Crystal & Space group & System & Functional & Remark & Result & observed \\
\hline
H12CuPbN2O6 & P-1 & - & rev-vdW-DF2 & doubtful & harmonic average of the effective mass of holes over crystal directions 3.930 m_0 & - \\
W$_{2}$SSe$_{3}$ & - & nanosheet, -0.8% in-plane uniaxial strain perpendicular to the shortest lattice vector & GGA-PBEsol & - & harmonic average of the effective mass of holes over crystal directions 0.449 m_0; strain-induced change in total energy 0.881 meV/atom; σ$_{2D}$ (uniaxial, tensile positive) -1.072 N/m & - \\
2H-WSe$_{2}$ & - & (0001)-plane biaxial strain: +1.5%, cell clamped out of plane & GGA-PBE & - & harmonic average of the effective mass of holes over crystal directions 0.841 m_0 & WSe2 (1H monolayer, P63/mmc): hole mass 0.4 m_e (monolayer, doped, scanning SET compressibility) \\
SnGe$_{3}$Se$_{4}$ & P$\bar{1}$, triclinic & - & GGA-PBE & - & harmonic average of the effective mass of holes over crystal directions 0.332 m_0 & - \\
scandium yttrium aluminum nitride ScY$_{2}$AlN$_{4}$ & P$\bar{4}$2m, tetragonal & - & GGA-PBE & - & harmonic average of the effective mass of holes over crystal directions 1.318 m_0; polycrystalline shear modulus in the Voigt-Reuss-Hill approximation 37.76 GPa; Young's modulus (Voigt–Reuss–Hill average) 103.3 GPa; elastic constant C$_{11}$ 171.7 GPa; elastic constant C$_{12}$ 110.0 GPa & - \\
Ca2H3AsO6 & P-62m & - & r2SCAN+D3(BJ)-ATM & doubtful & harmonic average of the effective mass of holes over crystal directions 1.317 m_0 & - \\
magnesium zinc oxide Mg$_{2}$Zn$_{3}$O$_{5}$ & Cm, monoclinic & uniaxially strained by +0.5% along [100] & LDA & doubtful & harmonic average of the effective mass of holes over crystal directions 0.735 m_0 & - \\
strontium aluminum titanium oxide SrAl$_{2}$TiO$_{6}$ & P4/mmm, tetragonal & - & r²SCAN & - & harmonic average of the effective mass of holes over crystal directions 0.667 m_0 & - \\